We ran vdW-DF-cx on rock-salt EuTe and found that its a-axis length is 6.415 Å. Experiment gives it a = 6.6 Å (NaCl type, 298 K).
When Ni$_{2}$TiAl [Fm$\bar{3}$m] is calculated with r2SCAN+rVV10, the magnetization M is 0.00 Bohr magnetons per atom.
When M'-YTaO$_{4}$ (geometry optimized with r2SCAN) is calculated with QSGW with the vertex, the calculated band gap E$_{g}$ is 7.06 eV. Measurements on YTaO4 (P2/c) find an optical gap of 5.1 eV (at an unstated temperature, from absorption and luminescence, on a powder).
We ran DFT (PBEsol) on Ba$_{5}$(BO$_{3}$)$_{3}$F [Pnma] and found that its cell volume per atom is 15.9 Å³/atom. As measured, it has a volume of 16.12 Å³/atom (293 K, diffraction).
We ran r2SCAN+D4 on Zr$_{5}$Sn$_{3}$ [P6$_{3}$/mcm] and found that its a-axis length is 8.506 Å and its lattice parameter c is 5.782 Å. Measurements on Zr5Sn3 (P63/mcm) find a = 8.461 Å (Mn5Si3 type).
When ottemannite Sn$_{2}$S$_{3}$ is calculated with SCAN, the a-axis length is 9.108 Å, the b lattice parameter is 3.758 Å and the lattice parameter c is 14.303 Å. When it is measured, a = 8.878, b = 3.751, c = 14.02 Å (diffraction, on the paper's own axes).
We ran r2SCANh on BaPd(IO3)4 [P1] and found that its calculated band gap E$_{g}$ is 3.39 eV. In the lab, it shows a band gap of 1.97 eV (UV-vis diffuse reflectance).
When ErPt$_{2}$ Laves phase is calculated with HSE06 hybrid DFT, the a-axis length is 7.594 Å. Measurements on it find a = 7.575 Å (diffraction).
When cubic Laves phase TmPt$_{2}$ is calculated with RPBE, the a-axis length is 7.697 Å. Experiment gives TmPt2 (Fd-3m) a = 7.556 Å (MgCu2 type (C15)).
When RbAg$_{2}$SbS$_{4}$ [P3$_{2}$21] is calculated with MS2, the formation energy from the elements is -0.39 eV per atom.
When Li$_{2}$In$_{2}$GeSe$_{6}$ [Cc] is calculated with HSE06 hybrid DFT, the cell volume per atom is 26.6 Å³/atom. When Li2In2GeSe6 (Cc) is measured, the volume is 25.68 Å³/atom (296 K, diffraction).
When hexagonal Laves phase ScOs$_{2}$ is calculated with MS2, the cell volume per atom is 16.3 Å³/atom.
When NdPO$_{4}$ [P2$_{1}$/c] is calculated with r2SCAN0, the high-frequency relative permittivity is 3.07.
When jeppeite (K$_{2}$Ti$_{6}$O$_{13}$) is calculated with HSE06 hybrid DFT, the calculated E$_{g}$^dir is 4.62 eV. In experiments on it, the band gap is 3.5 eV (powder).
We ran revPBE+D3 on hexagonal La$_{2}$O$_{3}$ [P$\bar{3}$m1] and found that its cell volume per atom is 16.3 Å³/atom. In experiments on La2O3 (Ia-3), the volume is 18.62 Å³/atom (diffraction).
When antifluorite Li$_{2}$Se [Fm$\bar{3}$m] is calculated with vdW-DF2, the formation energy from the elements is -1.41 eV per atom. Experimentally, Li2Se (Fm-3m) has a formation enthalpy of -401.8 kJ/mol.